Simulation summary

B32 GaLi, -3% biaxial strain in the (001) plane | PBE | volume per atom 15.1 Å^3/atom; vs measured: unstrained GaLi (Fd-3m): volume 14.54 Å³/atom (diffraction)
TaRuBa2O6 [Fm-3m, cubic] | LDA | ΔEf -2.99 eV atom⁻¹
GaSb | PBEsol | lattice constant a 6.111 Å | ρ_calc 5.573 g cm⁻³ | mean nearest-neighbour distance 2.646 Å | shortest Ga–neighbor distance in the first coordination shell 2.646 Å | longest Ga–neighbour distance in the first coordination sphere 2.646 Å; vs measured: a = 6.09 Å (single crystal, 300 K), density 5.62 g/cm³ (298 K)
GaBP2 [P-4m2, tetragonal] | SCAN (remark: doubtful: it includes the strain energy of another functional's geometry) | BP–GaP mixing energy (F-43m endmembers as reference) 238.3 meV/atom
Al2InSbAs2 [I-4m2, tetragonal] | HSE06 | calculated band-gap energy 1.45 eV
CaF2 [Fm-3m, cubic] | PBEsol | lattice constant a 5.427 Å | ρ_calc 3.245 g cm⁻³ | mean nearest-neighbour distance 2.350 Å | shortest Ca–neighbor distance in the first coordination shell 2.350 Å | longest Ca–neighbour distance in the first coordination sphere 2.350 Å; vs measured: a = 5.45 Å, density 3.18 g/cm³ (CaF2 type)
zinc-blende ZnS [F-43m, cubic] | HSE06 | calculated minimum direct energy gap 3.493 eV; vs measured: band gap 3.66 eV (zincblende, 300 K)
VTaN [P4/nmm, tetragonal] | PET-OMAD-S (machine-learned potential) | Voigt–Reuss–Hill shear modulus 153.9 GPa | VRH Young's modulus 387.7 GPa | C11 473.9 GPa | C12 235.3 GPa | C13 140.6 GPa | C33 452.6 GPa